- Zn4OS3 [P-43m]: r2SCAN average volume per atom 17 A^3/atom
- In32Hg7AgSe24 [P1]: r2SCAN+rVV10 formation energy per atom -0.4 eV atom⁻¹
- Mn2Nb9Ge8 [Pnma]: r2SCAN site magnetic moment (max.) 3.44 μB, net magnetization 0.00 T, magnitude of the spin polarisation of the Fermi-level density of states 0.00 %, ferromagnetic stabilization energy relative to the lowest competing magnetic order -35 meV per magnetic atom
- PdSbTe [P213], (201) surface: r2SCAN surface energy per unit area 0.6 J/m2
- CdLiAsO4 [Cmcm]: HSE06 calculated minimum direct energy gap 4.27 eV, calculated E_g^SOC 3.99 eV
- Sc6Sn2O [P-3m1]: r2SCAN modulus of rigidity 49 GPa, Young modulus 124 GPa
- Ni4V4NbP4 [I4/m]: r2SCAN B_0 211 GPa
- PrInO3 [Pnma]: r2SCAN for the defects, against the other code's G0W0 band edges p-type doping limit above the G0W0 VBM 1.09 eV, n-type doping limit below the G0W0 CBM 0.23 eV
- Ga2AgAsSe2 [I-4m2]: the study of doping limits (r2SCAN, against HSE06's band edges) n-type doping limit below the conduction band minimum 0.11 eV, p-type doping limit relative to the valence band maximum 0.09 eV
- InCdAsS [R3m]: r2SCANh calculated band gap 1.0 eV
- Ag3YTe3 [R-3]: r2SCAN modulus of rigidity 17 GPa, Young modulus 45 GPa
- Zn2HgS3 [Imm2]: r2SCAN+rVV10 crystal density 5.59 g/cm^3, E_compound − E_competing phases 21 meV per atom, crystal binding energy relative to isolated atoms 2.93 eV atom⁻¹
- Sn2CoLa6 [Amm2]: r2SCAN formation energy per atom -0.5 eV atom⁻¹
- ZnMgS2 [I-42d]: r2SCAN+rVV10 modulus of rigidity 26 GPa, Young modulus 70 GPa
- Hf3Na2Te6 [C2/m]: r2SCAN+rVV10 elongation ratio of the Wulff shape 1.08, equilibrium morphology flatness 1.21, area fraction of the dominant facet family in the Wulff shape 24 %, surface energy weighted by Wulff facet area fractions 0.442 J/m2, formation energy ΔE_f for a 5 nm crystallite -0.897 eV atom⁻¹, degree of sphericity of the equilibrium crystal habit 0.90
- Ni4Ti3Si4 [Immm], (015) surface plane, no spin: r2SCAN surface energy per unit area 2.2 J/m2
- HgCu2SiTe2S2 [C2], O_i defect: the study of a defect (r2SCAN, against HSE06's band edges) defect formation energy (DFE) with E_F at the center of the band gap, under defect-favoring growth conditions 2.34 eV, midgap interstitial formation energy E_form relative to the elemental phase -2.05 eV
- AlLa3Br3 [Pm-3m]: r2SCAN+rVV10 crystal density 4.89 g/cm^3, E_compound − E_competing phases 2 meV per atom, crystal binding energy relative to isolated atoms 4.48 eV atom⁻¹, D(E_F) 0.22 per eV per atom
- β-ZnPd [P4/mmm]: r2SCAN modulus of rigidity 61 GPa, Young modulus 162 GPa
- Ba3As2O6 [R-3m], no spin: r2SCAN crystal density 5.45 g/cm^3, crystal binding energy relative to isolated atoms 5.06 eV atom⁻¹
- AgCd2AlSe4 [I-42m], element: Se, face: (0 0 1): r2SCAN+rVV10 formation energy of a surface Se vacancy 2.02 eV
- Co8SbO16P3F4 [P1]: r2SCAN+U modulus of rigidity 42 GPa, Young modulus 113 GPa
- Sc2Cu2Ba4O9 [Pmmm], neutral V_O defect: r2SCAN net magnetic moment of the vacancy supercell relative to the pristine supercell -0.03 μB
- InNaTe2 [I4/mcm]: r2SCAN+rVV10 crystal density 5.28 g/cm^3, E_compound − E_competing phases -18 meV per atom, crystal binding energy relative to isolated atoms 2.91 eV atom⁻¹
- perovskite-type Rh3LuB: r2SCAN crystal density 11.56 g/cm^3, E_compound − E_competing phases -53 meV per atom, crystal binding energy relative to isolated atoms 6.22 eV atom⁻¹, D(E_F) 0.62 per eV per atom
- Al8Cr4Dy [I4/mmm]: r2SCAN+rVV10 formation energy per atom -0.3 eV atom⁻¹
- Mg7Ca25O32 [Fmmm]: r2SCAN0 formation energy per atom -3.1 eV atom⁻¹
- KCu2S3 [P21/c]: r2SCAN crystal density 3.17 g/cm^3, E_compound − E_competing phases 92 meV per atom, crystal binding energy relative to isolated atoms 3.42 eV atom⁻¹
- HgTlAsS3 [Cmce]: r2SCAN+rVV10 average volume per atom 25 A^3/atom; vs experiment: volume = 25.02 Å³/atom (diffraction)
- CoBa2O4 [Pnma]: r2SCAN+U magnetic moment 0.0 μB/atom
- AlRh2Fe2 [R-3m]: r2SCAN site magnetic moment (max.) 3.12 μB, net magnetization 1.29 T, magnitude of the spin polarisation of the Fermi-level density of states 29 %, ferromagnetic stabilization energy relative to the lowest competing magnetic order 139 meV per magnetic atom
- TaTiSe [P4/nmm]: r2SCAN+rVV10 modulus of rigidity 50 GPa, Young modulus 122 GPa